Computed values

Formula  Symmetry  Method  Remark  Volume per atom [Å^3/atom]  experiment
orthorhombic Pb2U  #65  PBEsol  -  26.3  -
Cu4InSn2Bi  Pmm2  PBEsol  -  18.8  -
monoclinic ordered CaAl0.5Ga0.5AsO  #8  MACE-MPA-0+D3(BJ) (machine-learned potential)  -  18.4  -
orthorhombic Al3Rh3Ir2CoTi3  #44  MACE-MPA-0 (machine-learned potential)  doubtful: it relaxed to a cell whose proportions differ from the given one's by over 8%  14.0  -
orthorhombic ordered LaCuAs0.25P0.75  #44  r²SCAN  -  20.4  -
monoclinic Sc3Te2S2  #12  PET-OMat-S (machine-learned potential)  -  23.8  -
orthorhombic ordered In0.2Ga0.8As0.2Sb0.8  #44  r²SCAN  -  28.7  -
cubic Cr16V5Ti3  #215  MACE-MPA-0 (machine-learned potential)  -  13.0  -
tetragonal Cr2ReO6  #136  PBEsol  -  10.0  volume = 10.22 Å³/atom (diffraction)
rhombohedral ordered Mg0.5Zn0.5S0.5Se0.5  #160  r²SCAN  -  22.7  -
monoclinic titanium monoxide  -  MACE-MPA-0 (machine-learned potential)  -  10.8  volume = 10.80 Å³/atom (diffraction)
In2Al  Fddd  PBEsol  -  23.0  -
orthorhombic Rh2Ta  #65  PBEsol  -  14.7  -
hexagonal SnPd2Ca  #194  r²SCAN  -  20.8  -
cubic Cr5MgSe8  #216  PBEsol  -  20.8  -
orthorhombic ordered Sc4Pt3Sn0.5Ge0.5  #42  PBEsol  -  18.7  -
WCr5  C2/m  PBEsol  -  12.0  -
tetragonal tantalum nitride  #109  HISS  -  10.6  TaN (P6/mmm): volume = 11.31 Å³/atom (diffraction)
tetragonal ordered YIn0.75Ga0.25Al2  #139  HSEsol  -  19.9  -
TiRh  P4/mmm  SG4  -  14.5  volume = 14.95 Å³/atom (diffraction)
Cs2KRhF6  Fm-3m  r²SCAN  -  18.6  -
orthorhombic BaAsF  #63  PBEsol  -  23.2  -
orthorhombic Ir5Ta  #65  vdW-DF2  -  16.2  -
triclinic ordered ReS1.5Se0.5  #2  MACE-MPA-0+D3(BJ) (machine-learned potential)  -  19.0  -